First-principles data

Task: estimate the r2SCAN and r2SCAN+rVV10 result for C8H4O4Sn (C2, no. 5).
Answer: refractive indices for light polarised (along b) 1.744, refractive indices for light polarised (at θ = 17° from z and φ = 180° from x) 1.763 and refractive indices for light polarised (at θ = 73° from z and φ = 0° from x) 1.980

Task: estimate the r2SCAN meta-GGA result for CuAuIn2S4 (Fmm2, no. 42).
Answer: refractive indices for light polarised (along a) 2.855, refractive indices for light polarised (along b) 2.594 and refractive indices for light polarised (along c) 2.804

Q: What does r2SCAN meta-GGA give for ZrTa(PO4)3 (R3c, no. 161)?
A: The refractive indices for light polarised (across c) is 1.735 and the refractive indices for light polarised (along c) is 1.703.

Q: What does r2SCAN meta-GGA give for NaNbO3 (R3c, no. 161)?
A: The refractive indices for light polarised (across c) is 2.211 and the refractive indices for light polarised (along c) is 2.131.

Task: estimate the r2SCAN meta-GGA result for chalcopyrite ZnSnP2 (I-42d, no. 122).
Answer: refractive indices for light polarised (across c) 3.249 and refractive indices for light polarised (along c) 3.253

Task: estimate the r2SCAN and r2SCAN+rVV10 result for Ag2Ga2Te3S (C2, no. 5).
Answer: refractive indices for light polarised (at θ = 67° from z and φ = 180° from x) 2.981, refractive indices for light polarised (along b) 3.003 and refractive indices for light polarised (at θ = 23° from z and φ = 0° from x) 3.012

Task: estimate the r2SCAN meta-GGA result for Er3GaS6 (Cmc21, no. 36).
Answer: refractive indices for light polarised (along a) 2.460, refractive indices for light polarised (along b) 2.419 and refractive indices for light polarised (along c) 2.479

Q: What does r2SCAN meta-GGA give for Ag2Al2TeS3 (C2, no. 5)?
A: The refractive indices for light polarised (at θ = 82° from z and φ = 0° from x) is 2.381, the refractive indices for light polarised (along b) is 2.424 and the refractive indices for light polarised (at θ = 8° from z and φ = 180° from x) is 2.472.

Task: estimate the r2SCAN meta-GGA result for LiY(BH4)4 (P-42m, no. 111).
Answer: refractive indices for light polarised (across c) 1.612 and refractive indices for light polarised (along c) 1.539

Task: estimate the r2SCAN meta-GGA result for Zn3InAlSe6 (R3, no. 146).
Answer: refractive indices for light polarised (across c) 2.489 and refractive indices for light polarised (along c) 2.521

Task: estimate the r2SCAN meta-GGA result for Sr7CaPd2O12 (R32, no. 155).
Answer: refractive indices for light polarised (across c) 2.105 and refractive indices for light polarised (along c) 2.167

Task: estimate the r2SCAN meta-GGA result for CaAsP (C2, no. 5).
Answer: refractive indices for light polarised (at θ = 56° from z and φ = 0° from x) 3.030, refractive indices for light polarised (at θ = 34° from z and φ = 180° from x) 3.565 and refractive indices for light polarised (along b) 3.718

Q: What does r2SCAN meta-GGA give for ZnGaAlTe3Se (P1, no. 1)?
A: The refractive indices for light polarised (at θ = 65° from z and φ = −49° from x) is 2.731, the refractive indices for light polarised (at θ = 89° from z and φ = 41° from x) is 2.804 and the refractive indices for light polarised (at θ = 25° from z and φ = 134° from x) is 2.810.

Q: What does r2SCAN and r2SCAN+rVV10 give for AgGaSnTe4 (I-4, no. 82)?
A: The refractive indices for light polarised (across c) is 3.226 and the refractive indices for light polarised (along c) is 3.291.

Q: What does r2SCAN meta-GGA give for batisite (Na2BaTi2Si4O14) (Ima2, no. 46)?
A: The refractive indices for light polarised (along a) is 1.745, the refractive indices for light polarised (along b) is 1.753 and the refractive indices for light polarised (along c) is 1.779.
Measurements on it find a refractive index of 1.727 (batisite, at 589 nm, least principal value) and a refractive index of 1.789 (batisite, at 589 nm, greatest principal value).

Task: estimate the r2SCAN meta-GGA result for CuGa5S8 (P-42m, no. 111).
Answer: refractive indices for light polarised (across c) 2.459 and refractive indices for light polarised (along c) 2.523

Task: estimate the r2SCAN meta-GGA result for dehydrated natrolite (Na2Al2Si3O10) (C2, no. 5).
Answer: refractive indices for light polarised (at θ = 39° from z and φ = 180° from x) 1.543, refractive indices for light polarised (at θ = 51° from z and φ = 0° from x) 1.545 and refractive indices for light polarised (along b) 1.553

Task: estimate the r2SCAN meta-GGA result for Y2Ti2O7 (Cmc21, no. 36).
Answer: refractive indices for light polarised (along a) 2.218, refractive indices for light polarised (along b) 2.181 and refractive indices for light polarised (along c) 2.178
In the lab, Y2Ti2O7 (Fd-3m) shows a refractive index of 2.34 (quoted bulk value).

Q: What does r2SCAN and r2SCAN+rVV10 give for ordered SnSe0.25S0.75 (Pm, no. 6)?
A: The refractive indices for light polarised (at θ = 88° from z and φ = 0° from x) is 3.495, the refractive indices for light polarised (at θ = 2° from z and φ = 180° from x) is 3.623 and the refractive indices for light polarised (along b) is 3.753.

Q: What does r2SCAN meta-GGA give for Ca4TbO(BO3)3 (Cm, no. 8)?
A: The refractive indices for light polarised (at θ = 27° from z and φ = 180° from x) is 1.719, the refractive indices for light polarised (along b) is 1.748 and the refractive indices for light polarised (at θ = 63° from z and φ = 0° from x) is 1.756.

Task: estimate the r2SCAN meta-GGA result for Pb2NbO2(SeO3)2Cl (P21, no. 4).
Answer: refractive indices for light polarised (at θ = 71° from z and φ = 180° from x) 1.945, refractive indices for light polarised (at θ = 19° from z and φ = 0° from x) 2.077 and refractive indices for light polarised (along b) 2.146

Task: estimate the r2SCAN meta-GGA result for IrSi3P2 (P1).
Answer: refractive indices for light polarised (at θ = 68° from z and φ = −160° from x) 3.774, refractive indices for light polarised (at θ = 74° from z and φ = 103° from x) 3.910 and refractive indices for light polarised (at θ = 28° from z and φ = −20° from x) 4.039

Task: estimate the r2SCAN meta-GGA result for Ge3Te2Se (P3m1, no. 156).
Answer: refractive indices for light polarised (across c) 6.004 and refractive indices for light polarised (along c) 5.345

Q: What does r2SCAN meta-GGA give for ZrTiSnO6 (P42nm, no. 102)?
A: The refractive indices for light polarised (across c) is 2.206 and the refractive indices for light polarised (along c) is 2.344.